Task: estimate the r2SCAN+rVV10 result for RaBe(AsO4)F (No. 9).
Answer: formation energy per atom -2.7 eV per atom

Q: What does DFT (r2SCAN) give for Zr2O (No. 162) (without spin polarization)?
A: The formation energy per atom is -2.0 eV per atom.

Task: estimate the DFT (r2SCAN) result for ZrS2 (zirconium disulphide) (No. 227).
Answer: formation energy per atom -1.8 eV per atom
When ZrS2 (α, P-3m1) is measured, the formation enthalpy is -577.39 kJ/mol (298 K).

Task: estimate the DFT (r2SCAN) result for Ta2AlC MAX phase (No. 194).
Answer: formation energy per atom -0.6 eV per atom

Q: What does DFT (r2SCAN) give for Ag3CuCl4 (No. 31)?
A: The formation energy per atom is -0.6 eV per atom.

Q: What does DFT (r2SCAN) give for NaMgSb (P4/nmm)?
A: The formation energy per atom is -0.7 eV per atom.

Task: estimate the r2SCANh result for Mg12CdZn23O36 (No. 8).
Answer: formation energy per atom -2.0 eV per atom

Q: What does DFT (r2SCAN) give for CrB-type ZrNi?
A: The formation energy per atom is -0.5 eV per atom.
Measurements on it find a formation enthalpy of -97.1 kJ/mol (powder, calorimetry).

Task: estimate the DFT (r2SCAN) result for Hf5Al2C3 (R-3m).
Answer: formation energy per atom -0.8 eV per atom

Task: estimate the r2SCAN+rVV10 result for CuCrP2Se6 (CCPSe) (No. 15).
Answer: formation energy per atom -0.3 eV per atom

Task: estimate the DFT (r2SCAN) result for Ba2NF (No. 166).
Answer: formation energy per atom -2.0 eV per atom

Task: estimate the DFT (r2SCAN) result for Cr5Si3 (I4/mcm).
Answer: formation energy per atom -0.2 eV per atom
In experiments on it, the formation enthalpy is -211.4 kJ/mol (tetragonal).

Q: What does DFT (r2SCAN) give for MgNb2B6 (No. 191)?
A: The formation energy per atom is -0.6 eV per atom.

Task: estimate the DFT (r2SCAN) result for Ni2Pd4As3 (Amm2).
Answer: formation energy per atom -0.3 eV per atom

Task: estimate the DFT (r2SCAN) result for Ba24Pt3Ti20SiO72 (No. 156).
Answer: formation energy per atom -3.2 eV per atom

Q: What does DFT (r2SCAN) give for Sc4TcGa (No. 11)?
A: The formation energy per atom is -0.4 eV per atom.

Task: estimate the r2SCAN+D4 result for As4Se2S3 (No. 15).
Answer: formation energy per atom -0.1 eV per atom

Task: estimate the DFT (r2SCAN) result for Heusler Ni2ZrIn (Fm-3m).
Answer: formation energy per atom -0.4 eV per atom

Task: estimate the DFT (r2SCAN) result for Fe6GaAl5 (Cmmm).
Answer: formation energy per atom -0.2 eV per atom

Q: What does DFT (r2SCAN) give for ZrSiSb (No. 129)?
A: The formation energy per atom is -0.6 eV per atom.

Q: What does r2SCAN+rVV10 give for CuBe2GaS4 (No. 82)?
A: The formation energy per atom is -1.0 eV per atom.

Q: What does DFT (r2SCAN) give for W3B2 (No. 65)?
A: The formation energy per atom is -0.3 eV per atom.

Q: What does DFT (r2SCAN) give for Pb16Zn4HfTi3Nb8O48 (No. 8)?
A: The formation energy per atom is -2.2 eV per atom.

Task: estimate the r2SCAN+rVV10 result for Ag8Hg3Sn4ReSe16 (No. 1).
Answer: formation energy per atom -0.2 eV per atom